Crystal; Space group; System; Functional; Atomic volume [A^3/atom]; experiment
Fe7Ni intermetallic; Cmmm; -; EAM (force field); 11.7; -
Mg3WN4; C2/m; -; DFT (r2SCAN); 12.1; -
HfTaZr intermetallic; P4/nmm; -; DFT (r2SCAN); 21.0; -
SrAlB2O6; R-3; -; DFT (LDA); 10.4; -
chalcopyrite AgAlS2; I-42d; -; AM05; 20.8; volume = 20.80 Å³/atom (diffraction)
HgMnSeTe; P3m1; -; DFT-PBEsol; 29.5; -
FePt5 intermetallic; P4/mmm; -; DFT-PBEsol; 14.5; -
C10H10Cl4N2Pt; C2/m; under 3 GPa; r2SCAN+rVV10; 10.2; C10H10Cl4N2Pt (C2/m) at ambient pressure: volume = 11.74 Å³/atom (173 K, diffraction)